Simulation summary

With PBE, we obtain for Cd4ZnTe5 (space group Imm2) (-1.5% biaxial strain in the (001) plane) a maximum distance from Cd to its first-shell neighbors of 2.860 angstrom and an ε⊥ (normal to the (001) plane) of 1.842 %.
With PBEsol, we obtain for Hf2ZrTiO8 (space group C222) (+4.5% biaxial strain in the (001) plane) a cell length a of 5.802 angstrom, a lattice parameter b of 10.78 angstrom, a lattice parameter c of 5.254 angstrom, a calculated density of 6.306 g/cm³, a mean NN distance of 2.011 angstrom and a shortest Ti nearest-neighbour distance of 1.961 angstrom.
Measurements on unstrained Ta2O5 (Amm2) find a band gap of 4.0 eV (powder, diffuse reflectance). With PBEsol, we obtain for tantalum(V) oxide (space group Cmmm) (ε_biax = -0.8% in the (001) plane) a calculated minimum direct band gap of 2.775 eV.
Calculations on GeSi5N8 (space group Pm) (ε_biax = -4.5% in the (001) plane) with PBE yield a cell length a of 7.371 angstrom, a lattice parameter b of 2.822 angstrom, a lattice parameter c of 7.854 angstrom, a calculated density of 3.744 g/cm³, a mean NN distance of 1.718 angstrom and a shortest Si nearest-neighbour distance of 1.698 angstrom.
Calculations on SiAl (space group Cmmm) with PBE yield a D(E) averaged from about 0.2 eV below to about 0.2 eV above EF of 0.414 states/eV per atom and a mean Fermi speed of 13.75 10⁵ m/s.
Calculations on In2GaAlP4 (space group P1) (Cm chemical order, 54% hetero-pairs) with PBEsol yield an average volume per atom of 22.7 Å³/atom.
With PBE, we obtain for a nanosheet of vanadium tribromide a calculated band-gap energy of 0.00 eV.
Calculations on a nanosheet of WMoSe4 with LAK yield a conduction band minimum below the vacuum level of 3.62 eV.